Si2N2O [Cmc21] / PBEsol+D3(BJ) / calculated minimum vertical band gap: 5.029 eV
Cs2USe4 [I4/mmm] / r²SCANh / calculated minimum vertical band gap: 0.942 eV
C2Cl4 [P21/c], pressurized to 2 GPa / r²SCAN+D3(BJ) / calculated minimum vertical band gap: 3.657 eV
Pb4S2SeTe [I-42m] / HSE06 / calculated minimum vertical band gap: 1.080 eV
C3F3BrN2S3 [P21/m] / HSE06+D3(BJ) / calculated minimum vertical band gap: 2.569 eV
HgI [I4/mmm], (001) plane strained biaxially by -3%, remaining dimensions unchanged / DD-r²SCANH / calculated minimum vertical band gap: 2.653 eV
ZrTiSSe3 [Pm], under uniaxial strain of +1.5% in the [001] direction, other dimensions fixed / HSE06 / calculated minimum vertical band gap: 0.791 eV
Zr3HfO8 [Pmm2], +1.5% shear strain between [100] and [010] / r2SCAN / calculated minimum vertical band gap: 4.728 eV
C2As2F12N2Te4 [P21/c], at 2 GPa / HSE06+D3(BJ) / calculated minimum vertical band gap: 2.074 eV
C8H6BrN3O2 [P-1], pressurized to 4 GPa / HSE06+D3(BJ) / calculated minimum vertical band gap: 3.771 eV
Mg3HgS4 [Pmm2] / r2SCAN / calculated minimum vertical band gap: 2.290 eV
Cs2Sn2O5 [C2/m] / PBEsol / calculated minimum vertical band gap: 1.480 eV
C30H32N2O2 [P-1], at 4 GPa / non-SCC DFTB+LJ (tight binding) / calculated minimum vertical band gap: 1.187 eV
KAlTe2 [P42/m] / PBEsol / calculated minimum vertical band gap: 2.233 eV
Rb3CoH6 [Fm-3m], (111) plane strained biaxially by -1.2% / B1WC / calculated minimum vertical band gap: 3.919 eV / median of the energy distribution of optical transitions: 8.969 eV
Sn2TiO4 [P42/mbc] / PBEsol / calculated minimum vertical band gap: 1.116 eV; vs lab value: band gap = 1.5 eV (powder, surface photovoltage spectroscopy)